Experiment gives NiWO4 (P2/c) an optical gap of 3.0 eV (from a Tauc plot that assumes an indirect gap, at room temperature, by optical absorption, on a platelet of compacted powder). When wolframite NiWO$_{4}$ (geometry: r2SCAN+U) is calculated with HSE06, the calculated E$_{g}$ is 3.98 eV. We ran r2SCANh on barite-type SrSO$_{4}$ and found that its calculated E$_{g}$ is 7.97 eV. When LiCa$_{3}$OsO$_{6}$ (#167) is calculated with HSEsol, the calculated E$_{g}$ is 2.57 eV. In experiments on SrBi2O6 (P-31m), the optical gap is 1.93 eV (diffuse reflectance). When SrBi$_{2}$O$_{6}$ (#162) (using the r²SCAN-relaxed structure) is calculated with CAM-B3LYP, the calculated E$_{g}$ is 5.63 eV. Experiment gives SrB4O7 (Pmn21) an optical gap of 10.33 eV (orthorhombic Pmn21, optical absorption edge). When SrB4O7 (Pmn21) is calculated with HSE06+D3, the calculated E$_{g}$ is 9.32 eV. When cubic double perovskite Ba$_{2}$MgWO$_{6}$ (using the r²SCAN-relaxed structure) is calculated with G0W0@r2SCAN, the calculated E$_{g}$ is 4.86 eV. When ZrCl$_{4}$ (#13) is calculated with HSE06, the calculated E$_{g}$ is 5.10 eV. We ran HSE06, corrected for spin-orbit coupling on SmBiW2O9 (Pnma) (remark: 4f levels left out) and found that its calculated E$_{g}$ is 4.19 eV. Experiment gives Tl2Hg3S4 (C2/c) an optical gap of 2.05 eV (at an unstated temperature). When Tl$_{2}$Hg$_{3}$S$_{4}$ (#15) (geometry from r2SCAN plus rVV10 nonlocal correlation) is calculated with HSE06 with spin-orbit coupling, the calculated E$_{g}$ is 2.23 eV. When NaH (#225) is calculated with HSE06, the calculated E$_{g}$ is 4.81 eV. Experimentally, CsBiGeS4 (monoclinic) has a band gap of 2.28 eV. When CsBiGeS$_{4}$ (#14) (geometry from r2SCAN plus rVV10 nonlocal correlation) is calculated with HSE06 with spin-orbit coupling, the calculated E$_{g}$ is 2.17 eV. We ran HSE06 on K$_{2}$CuNbS$_{4}$ (#70) (geometry from r2SCAN plus rVV10 nonlocal correlation) and found that its calculated E$_{g}$ is 2.99 eV. In the lab, La3CuGeSe7 (P63) shows a band gap of 2.0 eV (hexagonal, approximate value). We ran DD-RSH-CAM with spin-orbit coupling on La$_{3}$CuGeSe$_{7}$ (#173) (geometry from r2SCAN plus rVV10 nonlocal correlation) and found that its calculated E$_{g}$ is 2.31 eV. In experiments on Zn2Te3O8 (C2/c), the band gap is 3.75 eV (single crystal, optical absorption). When zincospiroffite (Zn$_{2}$Te$_{3}$O$_{8}$) is calculated with LDA, the calculated E$_{g}$ is 3.13 eV. In experiments on LaPO4 (P21/c), the band gap is 8.7 eV. When monoclinic LaPO$_{4}$ (using the r²SCAN-relaxed structure) is calculated with PBE0, the calculated E$_{g}$ is 8.27 eV. When Tl2Hg3Se4 (C2/c) is measured, the optical gap is 1.57 eV (at an unstated temperature). When Tl$_{2}$Hg$_{3}$Se$_{4}$ (#15) is calculated with r2SCAN-L, the calculated E$_{g}$ is 1.30 eV. In experiments on MgBr2 (P-3m1), the band gap is 8.2 eV. When MgBr$_{2}$ (#164) is calculated with r²SCAN, the calculated E$_{g}$ is 5.28 eV. In the lab, Yb2CdS4 (Fd-3m) shows an optical gap of 2.5 eV (spinel, approximate, optical absorption). We ran HISS on Yb$_{2}$CdS$_{4}$ (#227) (using the r²SCAN-relaxed structure) and found that its calculated E$_{g}$ is 2.63 eV. Experimentally, Cs2MgGe3Se8 (P212121) has a band gap of 2.04 eV (orthorhombic). When Cs$_{2}$MgGe$_{3}$Se$_{8}$ (#19) is calculated with r2SCANh, the calculated E$_{g}$ is 2.60 eV. Measurements on CsYZnSe3 (Cmcm) find an optical gap of 2.41 eV (orthorhombic, (010) face). When CsYZnSe$_{3}$ (#63) (geometry from r2SCAN plus rVV10 nonlocal correlation) is calculated with G0W0@r2SCAN, plus r2SCAN's shift by spin-orbit coupling, the calculated E$_{g}$ is 3.72 eV. When HgF (I4/mmm) is calculated with revPBE, the calculated E$_{g}$ is 2.74 eV. Experimentally, AgTe (Pnma) has a band gap of 0.73 eV (orthorhombic). When AgTe (#62) is calculated with r2SCAN+rVV10, the calculated E$_{g}$ is 0.54 eV. When Sb2Se3 (Pnma) is measured, the band gap is 1.2 eV (orthorhombic). When antimonselite (Sb$_{2}$Se$_{3}$) (geometry from r2SCAN plus rVV10 nonlocal correlation) is calculated with G0W0@HSE06, the calculated E$_{g}$ is 1.57 eV. Measurements on TlInSe2 (I4/mcm) find a band gap of 1.2 eV (indirect). We ran DD-RSH-CAM with spin-orbit coupling on tetragonal TlInSe$_{2}$ (#140) (geometry from r2SCAN plus rVV10 nonlocal correlation) and found that its calculated E$_{g}$ is 1.01 eV.